{"formula": "CaHf(BO3)2", "sg": "R-3", "case": "ion: Mn2+", "xc": "a hybrid's calculation of manganese's light (HSE06 ΔSCF on r²SCAN+U's structure, scaled to measurement)", "Mn²⁺ emission energy [eV]": 2.199}
{"formula": "NaTaO3", "sg": "R3c", "xc": "r2SCAN meta-GGA", "G [GPa]": 79, "E [GPa]": 199}